First-principles data

Formula & Symmetry & System & observed & Functional & Remark & Highest phonon wavenumber at q = 0 (without LO–TO splitting) [1/cm] \\
\hline
CsCl-type thorium monoarsenide & - & - & - & PBEsol+SOC & without LO-TO splitting & 146 \\
lead sulfite (PbSO₃) & P2₁/m & - & highest zone-centre phonon = 935 cm⁻¹ (Raman) & PBEsol & without LO-TO splitting & 903 \\
MgO₈Sc₄Zn & F4̄3m & - & - & PBEsol & without LO-TO splitting & 619 \\
B2 RuTi & Pm3̄m & - & - & PBE & without LO-TO splitting & 220 \\
CrHf₄N₆Nb & P3̄m1 & - & - & PET-OMat-S (machine-learned potential) & without LO-TO splitting & 544 \\
B₂NP & - & freestanding sheet, strained -1.5% along both in-plane axes & - & r²SCAN & without LO-TO splitting & 1321 \\
RbBrF6 & R-3 & - & highest zone-centre phonon = 564 cm⁻¹ (powder, Raman spectroscopy at room temperature) & vdW-DF-C09 & without LO-TO splitting & 522 \\
α-germanium nitride & - & biaxial ε_∥ = -2.4%, (0001) plane & unstrained Ge3N4 (Fd-3m): highest zone-centre phonon = 854 cm⁻¹ (polycrystal, Raman) & PBEsol & without LO-TO splitting & 907 \\